DFT results

## Ca₅Ru₉Si₄ (space group R-3m)
r2SCAN results
maximum local magnetic moment: 0.91 μ_B
spontaneous magnetization: 0.10 T
abs(P(EF)): 2 %
min(E_non-FM) − EFM: -7 meV per magnetic atom

## CsSbClF₃ (space group I-42m)
r²SCAN+rVV10 results
average volume per atom: 22.8 Å3/atom
measured: volume 23.90 Å³/atom (diffraction)